Simulation summary

Ba2CaSi4B2O14 (I-42m) was studied in DFT (r2SCAN), where its incompressibility equals 94 GPa.
Zr2IrAl3 (R-3m, no. 166) was studied in DFT (r2SCAN), where its shear modulus equals 99 GPa and its elastic modulus (E) equals 245 GPa.
YNb2O5N (P1, no. 1) was studied in DFT (r2SCAN), where its shear modulus equals 72 GPa and its elastic modulus (E) equals 187 GPa.
Within the RPA on the volume (on PBEsol's orbitals), NaInW2O8 (P2/c) is found to have a V_RPA of 12.29 Å3/atom. In the lab, NaInW2O8 (P2/c) shows a volume of 12.27 Å³/atom (diffraction).
Cr2Ir (Fd-3m) was studied in DFT (r2SCAN), where its cell volume per atom equals 12.2 Å3/atom.
PbSn3Te4 (Pm-3m, no. 221) was studied in r2SCAN+rVV10, where its formation energy equals -0.33 eV per atom.
Within r2SCAN+rVV10, CaLaO2(O2) (Cm, no. 8) (remark: the magnetic order is undecided) is found to have a magnetic moment of 0.17 Bohr magnetons per atom.
Within DFT (r2SCAN), a MnFeSi2(20-1) slab (P2_1, no. 4) is found to have a specific surface energy of 1.98 J m-2.
Within r2SCAN+rVV10, a MgCoNi(011) slab (Amm2, no. 38) is found to have a specific surface energy of 1.82 J m-2.
B27-TiB was studied in DFT (r2SCAN), where its shear modulus equals 202.1 GPa and its elastic modulus (E) equals 462 GPa. When it is measured, the Young's modulus is 467 GPa (whisker).
Ta2MoTc (Fm-3m, no. 225) was studied in DFT (r2SCAN), where its shear modulus equals 114 GPa and its elastic modulus (E) equals 299 GPa.
Within r2SCAN+U, double perovskite Ba2MnWO6 (Fm-3m, no. 225) is found to have a calculated direct gap Eg^dir of 2.43 eV.